Computed values

| compound | space group | system | theory | remark | result | lab value |
|---|---|---|---|---|---|---|
| GdAlH₆ | No. 166 | on the lattice of PrAlH6 | sX-LDA | - | maximum site-projected spin moment 6.886 μB | - |
| BaLaPt₄ | No. 216 | - | MACE-MPA-0 (machine-learned potential) | - | lowest optical phonon frequency at Γ (imaginary shown as negative) 77.37 cm-1 | - |
| Nb₂WGe₂ | No. 127 | - | DFT (r2SCAN) | - | compression modulus 206 GPa | - |
| BaPdGa₆ | No. 123 | +2% biaxial strain in the (001) plane, other dimensions held | PET-OMAD-S (machine-learned potential) | - | energy relative to the unstrained structure 6.801 meV atom⁻¹; average in-plane normal stress (+ tensile, − compressive) 2.631 GPa | - |
| Ru₃Si₂B₂ | No. 65 | - | DFT (LDA) | doubtful: it includes the strain energy of another functional's geometry | E_f -0.3 eV atom⁻¹ | - |
| YRu | No. 221 | - | r²SCAN-L | - | E_f -0.3 eV atom⁻¹ | - |
| Sc₂Co₂Ge₃ | No. 63 | - | DFT-PBEsol | - | E_f -0.7 eV atom⁻¹ | - |
| Mg₂Pb₃Se₃S₂ | No. 44 | +1.5% uniaxial strain along [100] | DFT (r2SCAN) | - | cell volume per atom 25 A^3/atom | - |
| TlRuCrO6 | P312 | - | SOGGA | doubtful | electronic density of states near the Fermi level (within about 0.2 eV) 0.744 states/eV per atom; spin polarization around the Fermi energy 7.81 %; maximum site-projected spin moment 1.608 μB | - |
| WCo₃ | No. 187 | - | rVV10 | - | cell volume per atom 13 A^3/atom | WCo3 (P63/mmc): volume = 11.69 Å³/atom (diffraction) |
| LaSb | No. 123 | - | DFT (r2SCAN) | - | energy relative to the Pm3̄m phase -14.94 meV atom⁻¹ | - |
| CsCdCO₃F | No. 187 | - | DFT-PBEsol | doubtful | harmonic average of the effective mass of holes over crystal directions 5.346 m0 | - |
| Sc4Bi3S | Cmmm | - | hybrid DFT (HSE06) | - | calculated bandgap energy 0.0 eV | - |
| ordered KZr₀.₅Ti₀.₅O₃ | No. 8 | -0.8% uniaxial strain along [100] | hybrid DFT (HSE06) | - | cell volume per atom 13 A^3/atom | - |
| MgGa₂SnN₄ | No. 42 | - | DFT-PBEsol | - | cell volume per atom 13 A^3/atom | - |
| VMn₂Si | No. 123 | - | TM | - | magnetic moment 0.2 μB/atom | - |
| In3GaAl3P7 | R3m | - | hybrid DFT (HSE06) | - | ρ_calc 3.739 g/cm^3; mean nearest-neighbour (NN) spacing 2.409 angstrom; cell parameter a 3.994 angstrom; c-axis lattice parameter 68.66 angstrom; mean distance between the phosphorus site and the 4 closest atoms 2.449 angstrom | - |
| ZnTa4In5 | P4/mmm | - | MACE-MPA-0 (machine-learned potential) | - | cell volume per atom 19 A^3/atom | - |
| Tl₂SeCl₄Br₂ | No. 139 | -3% biaxial strain in the (001) plane | DFT-PBEsol | - | calculated minimum direct energy gap 2.167 eV | - |
| Sr4Pb3O10 | I4/mmm | - | hybrid DFT (HSE06) | - | cell volume per atom 15 A^3/atom | - |
| BaZn₂Si₂O₇ | No. 63 | +3% shear strain between [100] and [001] | DFT (r2SCAN) | - | harmonic average of the effective mass of holes over crystal directions 2.610 m0; median energy of optical transitions 11.96 eV; energy relative to the unstrained structure 2.098 meV atom⁻¹; τ 1.612 GPa | - |
| GeSi₁₃ | No. 8 | +0.8% uniaxial strain along [010] | DFT (r2SCAN) | - | cell parameter a 16.76 angstrom; lattice parameter b 3.889 angstrom; c-axis lattice parameter 9.433 angstrom; ρ_calc 2.548 g/cm^3; mean nearest-neighbour (NN) spacing 2.357 angstrom; shortest Ge–neighbor distance in the first coordination shell 2.393 angstrom | - |
| Ba₃SnS₄ | No. 123 | - | BEEF-vdW | - | cell volume per atom 32 A^3/atom | - |
| MnCo2Ga3 | P4/mmm | - | AM05 | - | magnetic moment 0.4 μB/atom | - |
| CsKTeF₆ | No. 149 | - | MS2 | - | calculated minimum direct energy gap 4.253 eV | - |
| MgCd₅S₆ | No. 21 | - | hybrid DFT (HSE06) | - | calculated minimum direct energy gap 2.465 eV; harmonic average of the effective mass of holes over crystal directions 0.432 m0 | - |
| WRu₄Ag₃ | No. 139 | - | HSEsol | - | electronic density of states near the Fermi level (within about 0.2 eV) 0.664 states/eV per atom | - |
| CdNb₂O₆ | No. 12 | -3.6% biaxial strain in the (001) plane, other dimensions held | DFT (r2SCAN) | - | absorption edge at α = 10 μm⁻¹ 4.521 eV; reflectivity at 589 nm 15.01 %; optical constant n at 589 nm 2.265; k at 589 nm 0.000; optical constant n at 193 nm 2.238; k at 193 nm 1.422 | - |
| SnIn₆Te₁₀ | No. 166 | - | SG4 | - | calculated bandgap energy 0.0 eV | - |
| V₆RuCo | No. 200 | - | MS1 | - | electronic density of states near the Fermi level (within about 0.2 eV) 0.742 states/eV per atom | - |
| LaMnGe | No. 129 | +2% uniaxial strain along [001], other dimensions held | BEEF-vdW | - | electronic density of states near the Fermi level (within about 0.2 eV) 0.860 states/eV per atom; spin polarization around the Fermi energy -66.19 %; maximum site-projected spin moment 2.235 μB; energy relative to the unstrained structure 1.218 meV atom⁻¹; uniaxial stress (tension positive) 1.077 GPa | unstrained LaMnGe (P4/nmm): ordered moment = 3.58 μB (for Mn, 2 K, neutron powder diffraction) |
| O | No. 12 | at 6 GPa | rev-vdW-DF2 | - | electron effective mass 1.16 m0 | - |